Simulation summary

Hf4CO (Pmmm) | PBEsol | formation energy: -1.2 eV atom⁻¹
CH3SiNO (Pnma), pressurized to 2 GPa | HSE06+D3(BJ) | V/N: 11 Å³ per atom
GaCuS2 (R-3m) | MACE-MPA-0+D3(BJ) (machine-learned potential) | V/N: 19 Å³ per atom [experimental value: GaCuS2 (I-42d): volume = 18.72 Å³/atom (diffraction)]
CuNiO2 (C2/m), spins parallel | SOGGA | net magnetization: 0.2 μB/atom
NbAlPb2O6 (Fm-3m) | MS2 | formation energy: -2.3 eV atom⁻¹
Ca3As2 (P63/mmc) | HSE06 | theoretical smallest direct gap: 2.267 eV | median energy of optical transitions: 4.769 eV
AuCl3 (P21/c), +3% biaxial strain in the (001) plane | LDA | hole effective mass m_h* harmonically averaged over directions: 2.091 m_e
InMoO4 (Cmmm) | HSE06 | theoretical energy gap: 2.0 eV
C6H8Ga2O4 (P-1) | r2SCAN+D3(BJ) (remark: doubtful) | hole effective mass m_h* harmonically averaged over directions: 1.262 m_e
La4Rh2Cu3Au (Cm), -1% biaxial strain in the (001) plane | PBEsol | lattice parameter a: 10.12 Å | cell parameter along the b axis: 3.977 Å | c lattice constant: 11.39 Å | volumetric mass density: 8.829 g/cc | mean nearest-neighbor separation: 2.709 Å | minimum first-shell coordination distance d_min of La: 2.789 Å
Co3Hf2Si4 (P-3m1) | N12 | reflectance at 589 nm: 49.40 % | 589 nm refractive index: 3.121 | extinction coefficient κ (λ = 589 nm): 2.773 | 193 nm refractive index: 1.621 | extinction coefficient κ (λ = 193 nm): 2.896
H8NC3Cl (P21/c), under uniaxial strain of -1.2% in the [010] direction | PBEsol | V/N: 9 Å³ per atom [experimental value: unstrained H8NC3Cl (P21/c): volume = 9.43 Å³/atom (293 K, diffraction)]
Cd2Mg2S3Te (R3m) | r2SCAN (remark: without LO-TO splitting) | highest optical phonon frequency at Γ: 379 cm^-1
Co9Ni2FeN3 (P-3m1) | PBEsol | DOS near E_F (about ±0.4 eV): 1.126 states/eV per atom | near-E_F spin polarization: -59.95 % | highest spin magnetic moment among all atomic sites: 3.008 Bohr magnetons
V2Mo2SeTe7 (P3m1) | LDA | net magnetization: 0.1 μB/atom
MgFeSn2O6 (R3) | r2SCAN | DOS near E_F (about ±0.2 eV): 0.496 states/eV per atom | near-E_F spin polarization: -96.99 % | highest spin magnetic moment among all atomic sites: 3.588 Bohr magnetons
Al3Ni3Ru2Si2 (Amm2), (001)-plane biaxial strain: +3% | PET-MAD-S 1.6 (machine-learned potential) | V/N: 12 Å³ per atom
SnNbHf2S8 (P2/m) | HSE06+D3(BJ) | theoretical energy gap: 0.0 eV
MnCo2Fe3 (P-3m1) | MACE-MPA-0 (machine-learned potential) | formation energy: 0.0 eV atom⁻¹
SnSi3Se8 (C2) | HSE06 | theoretical energy gap: 2.7 eV
Pb2Ta2O7 (Fd-3m), on the lattice of Ca2Ta2O7 | HSE06 | theoretical smallest direct gap: 2.457 eV
LaPS (Pnma), +1.5% uniaxial strain along [100] | HSE06 | theoretical smallest direct gap: 1.312 eV | energy relative to the unstrained structure: 1.967 meV atom⁻¹ | uniaxial tensile stress (negative in compression): 1.860 GPa
delafossite CuAlO2 (R-3m), +2% uniaxial strain along [0001] | HSE06 | ⟨ε_⊥⟩: -0.397 %
Ni2PtCo2Mn3 (Fmmm) | LDA | theoretical energy gap: 0.0 eV